When KBiSe2 (space group Fd-3m) is calculated with r2SCAN+rVV10, the mean atomic volume is 30 A^3/atom. In experiments on KBiSe2 (R-3m), the volume is 30.22 Å³/atom (298 K, diffraction).

We ran r²SCAN on La7In3O2 (space group #139) and found that its volumetric mass density is 6.55 g/cc, its signed distance to the hull of all other phases (positive above) is 45 meV atom⁻¹, its cohesive energy per atom is 4.76 eV per atom and its DOS at the Fermi level is 0.42 per eV per atom.